DFT results

At the DFT-PBE level, MnRhSi (space group Pnma, No. 62) shows a max. atomic spin moment ms of 3.340 μB. At the DFT-PBEsol level, M'-dysprosium tantalate (-1% [010] uniaxial strain) (remark: not the ground state) shows a max. atomic spin moment ms of 4.843 μB and an axial stress under uniaxial loading (tensile positive) of -1.559 GPa. According to DFT-PBEsol, a free-standing 2D crystal of CrGeTe3 has a max. atomic spin moment ms of 2.988 μB. According to PBE+U, CaCdCr2O6 (space group Pmc21, No. 26) has a max. atomic spin moment ms of 2.190 μB. According to SCAN, CuF4Na2 (space group P21/c, No. 14) has a max. atomic spin moment ms of 0.774 μB. At the DFT-r2SCAN level, FeBiI (space group Pmn21) shows a max. atomic spin moment ms of 2.342 μB. At the DFT-HSE06 level, CuFI2V (space group C2/m, No. 12) shows a max. atomic spin moment ms of 2.114 μB. At the DFT-r2SCAN level, CoF6RbRh (space group Imma, No. 74) shows a max. atomic spin moment ms of 2.750 μB. At the DFT-r2SCAN level, CoK2O6Si2 (space group C2221, No. 20) shows a max. atomic spin moment ms of 2.650 μB. At the DFT-r2SCAN level, As2Mn2Sr (space group P-3m1, No. 164) ((0001)-plane biaxial strain: +1.6%) shows a max. atomic spin moment ms of 4.112 μB. In the lab, unstrained As2Mn2Sr (trigonal CaAl2Si2-type, P-3m1) shows an ordered moment of 3.6 μB (for Mn, neutron diffraction). According to revTPSS, BiFe2LaO6 (space group R3, No. 146) has a max. atomic spin moment ms of 3.784 μB. At the DFT-PBE level, Ba2O6RuTi (space group P4/mmm, No. 123) ((001) biaxial strain, ε∥ = -1.5%, ε⊥ = 0) (remark: doubtful) shows a max. atomic spin moment ms of 0.048 μB. At the DFT-PBE level, C5Cu3Ni6Pt3 (space group P-62m, No. 189) shows a max. atomic spin moment ms of 0.000 μB. According to PBE+U, NiO4RbSb (space group R-3, No. 148) has a max. atomic spin moment ms of 1.790 μB. At the DFT (LDA) level, BrINi (space group R3m, No. 160) shows a max. atomic spin moment ms of 1.186 μB. According to PBE+U, orthorhombic chromium vanadate (-1.5% strain along the [001] axis, no transverse cell relaxation) has a max. atomic spin moment ms of 2.815 μB. Experiment gives unstrained CrVO4 (CrVO4 type, Cmcm) an ordered moment of 2.1 μB (for Cr, neutron diffraction). According to DFT-HSE06, CoO6Pb2Te (space group Fm-3m, No. 225) (remark: not the ground state) has a max. atomic spin moment ms of 2.713 μB. As measured, CoO6Pb2Te (P21/c) has an ordered moment of 2.43 μB (for Co, at 5 K, by neutron diffraction, on a powder). According to PBEsol+U, AlFeO3 (space group R32, No. 155) (at p = 6 GPa) has a max. atomic spin moment ms of 4.335 μB. At the RPBE level, Ba2MnMoO6 (space group Fm-3m) (+3% biaxial strain in the (001) plane) shows a max. atomic spin moment ms of 3.903 μB. Measurements on unstrained Ba2MnMoO6 (cubic rock-salt-ordered double perovskite, Fm-3m) find an ordered moment of 4.04 μB (powder, for Mn, neutron diffraction). At the DFT-PBE level, C8Ni6Ta7 (space group P6/m, No. 175) shows a max. atomic spin moment ms of 0.000 μB. According to PBE+U, O7RuSr3V (space group I4mm, No. 107) has a max. atomic spin moment ms of 0.970 μB. At the DFT-r2SCAN level, MnVO4 (space group Imma) shows a max. atomic spin moment ms of 3.650 μB. At the DFT-HSE06 level, a sheet of VSn2PtS8 (+0.8% biaxial strain in its plane) shows a max. atomic spin moment ms of 1.065 μB. According to r²SCAN+rVV10, AlBi2FeO6 (space group Pmm2, No. 25) ((001)-plane biaxial strain: +2%) (remark: not the ground state) has a max. atomic spin moment ms of 4.060 μB.